First-principles data

HISS+SOC gives monoclinic Bi₂O₂Se (space group No. 15) a CBM effective mass of 0.36 m0. In the lab, Bi2O2Se (tetragonal anti-ThCr2Si2 type, I4/mmm) shows an electron mass of 0.17 m_e (single crystal, in the basal plane, Shubnikov-de Haas). N12 gives PbCd2ZnSe4 (space group Cm) (remark: doubtful: the gap is so narrow that the bands may be inverted) a CBM effective mass of 0.18 m0. LDA predicts that an isolated sheet of monoclinic PbGe₂Br₆ (space group No. 12) (1-layer slab) has a CBM effective mass of 0.29 m0. PBEsol predicts that cubic MgBe₇C₄ (space group No. 215) has a CBM effective mass of 0.29 m0. r2SCAN gives Cs2MgBrCl3 (space group Immm) a CBM effective mass of 0.40 m0. r2SCAN+D3(BJ) predicts that monoclinic Hf₄SnS₁₀ (space group No. 12) has a CBM effective mass of 0.57 m0. HSE06 gives an isolated sheet of monoclinic SrPb₂O₂Cl₂ (space group No. 12) (2-layer) a CBM effective mass of 0.53 m0. HLE16 predicts that monoclinic ordered Na₀.₅Li₁.₅MnBr₂Cl₂ (space group No. 6) (remark: doubtful) has a CBM effective mass of 4.20 m0. r2SCAN+rVV10 predicts that a sheet of AlSiTe (space group R-3m) (2 layers) has a CBM effective mass of 0.73 m0. rVV10 gives an isolated sheet of rhombohedral HfZr₂S₃Se₃ (space group No. 146) (2-layer) a CBM effective mass of 0.46 m0. rev-vdW-DF2 gives monoclinic Ag₂Se₃STa₂O₁₄ (space group No. 6) (remark: doubtful) a CBM effective mass of 0.93 m0. PBEsol predicts that cubic Mg₆SiCTe₂ (space group No. 225) has a CBM effective mass of 0.31 m0.